Computed values

[MACE-MPA-0 (machine-learned potential)] cubic perovskite BaGeO3: atomic volume = 12.6 A^3/atom
[GW (G0W0 from PBE)] h-BN (P63/mmc, no. 194), uniaxial strain ε = +1% along [0001]: calculated minimum direct energy gap = 5.207 eV [measured: BN (hexagonal (layered), P63/mmc): smallest direct gap = 6.42 eV (film, 300 K, photocurrent excitation spectroscopy)]
[DFT (LDA)] In2Te5 (I4/m, no. 87): E_f = -0.21 eV per atom [measured: In2Te5 (phase not stated): formation enthalpy = -175.3 kJ/mol (298.15 K)]
[PBE+D3(BJ)] Sr4As2O (I4/mmm, no. 139): atomic volume = 26.9 A^3/atom